First-principles data

orthorhombic intermetallic FePt (Imm2, no. 44); GGA-PBE; net magnetic moment: 1.61 μB/atom; vs experiment: FePt (P4/mmm): saturation moment per atom 1.7 μB (magnetization)
hexagonal NbReS2Se2 (P-6m2, no. 187); r2SCAN+D3(BJ); density of states within about 0.2 eV of the Fermi level: 0.679 states/eV per atom
orthorhombic NaOH; GGA-PBE; lowest optical phonon at the zone centre (negative if imaginary): -146.1 cm⁻¹
orthorhombic In4PAs3 (Pmm2, no. 25), +3.6% biaxial strain in the (001) plane; GGA-PBE; lattice constant a: 4.492 Å; lattice constant b: 8.998 Å; lattice constant c: 5.879 Å; density: 4.997 g/cm³; mean distance to the nearest neighbour: 2.664 Å; shortest distance from P to its first shell of neighbours: 2.623 Å
orthorhombic tin silicide (SnSi3) (Fmm2, no. 42), +1.5% biaxial strain in the (010) plane; SevenNet-l3i5 (machine-learned potential) (remark: without LO-TO splitting); highest zone-center phonon frequency: 410 cm-1
hexagonal YAlO3 (P63/mmc); r2SCAN+rVV10; mean electron effective mass: 0.41 m_e
hexagonal scandium gallium phosphide (Sc2GaP3) (P-6m2, no. 187); r²SCAN; formation energy: -0.94 eV/atom
trigonal intermetallic WMoAl10 (P312, no. 149), -2% biaxial strain in the (10-10) plane; EAM (force field); volume: 16.7 Å³/atom
trigonal MgSiP2 (P3m1, no. 156), on the lattice of MgSiAs2; AM05; density of states within about 0.2 eV of the Fermi level: 0.166 states/eV per atom; mean Fermi velocity: 1.924 10⁵ m/s
WMoO6, sheet; HSE06@PBE; computed smallest direct gap: 4.058 eV
tetragonal intermetallic V2MnNi (P4/mmm, no. 123); r²SCAN; density of states within about 0.2 eV of the Fermi level: 1.222 states/eV per atom; mean Fermi velocity: 2.454 10⁵ m/s
RuCoSi4 (R-3m); SevenNet-l3i5 (machine-learned potential); shear modulus (Hill average): 21.19 GPa; Young's modulus (Hill average): 60.85 GPa; elastic constant C11: 168.2 GPa; elastic constant C12: 138.7 GPa; elastic constant C13: 148.8 GPa; elastic constant C33: 253.6 GPa